{"formula": "trigonal TiAgAl₃", "sg": "P3m1", "case": "at 20 GPa", "xc": "r²SCAN", "V/N [Å³/atom]": 15}
{"formula": "WC-type ZrTe", "case": "-1.5% uniaxial deformation along [11̄00]", "experiment": "unstrained ZrTe (P-6m2): volume = 23.68 Å³/atom (diffraction)", "xc": "PET-MAD-S 1.6 (machine-learned potential)", "V/N [Å³/atom]": 24}
{"formula": "tetragonal YRh₂B₂C", "sg": "I4/mmm", "case": "at 10 GPa", "xc": "r²SCAN", "V/N [Å³/atom]": 12}
{"formula": "Si3GeC6", "sg": "Cm", "xc": "r²SCAN", "V/N [Å³/atom]": 10}
{"formula": "tetragonal Zr₂PdCu", "sg": "P4/mmm", "xc": "r²SCAN", "V/N [Å³/atom]": 18}
{"formula": "SrTlO6I", "sg": "P312", "case": "-1% uniaxial strain along [1-100]", "xc": "SOGGA11", "V/N [Å³/atom]": 17}
{"formula": "Ba2AgAu4Sb3", "sg": "P-4m2", "case": "+0.75% uniaxial strain along [110]", "xc": "GGA-PBEsol", "V/N [Å³/atom]": 25}
{"formula": "monoclinic K₃Ba₆SbP₂O₃", "sg": "C2/m", "xc": "r²SCAN", "V/N [Å³/atom]": 29}